First-principles data

## vanadium boride (V3B4) [Immm]
r²SCAN results
mass density: 5.513 g/cm³
mean NN distance: 1.951 Å
lattice parameter a: 2.968 Å
b-axis lattice constant: 3.025 Å
cell length c: 13.15 Å
average first-shell bond length around the V site: 2.266 Å
experiment: density = 5.5 g/cm³ (given as specific gravity), a = 2.986, b = 3.03, c = 13.18 Å (diffraction, on the paper's own axes)

## BaCu2SnS3Se [P1]
HSE06 results
mass density: 4.616 g/cm³
mean NN distance: 2.411 Å
lattice parameter a: 6.312 Å
b-axis lattice constant: 6.416 Å
cell length c: 6.565 Å
mean separation ⟨d⟩ between copper and its 5 closest neighbors: 2.736 Å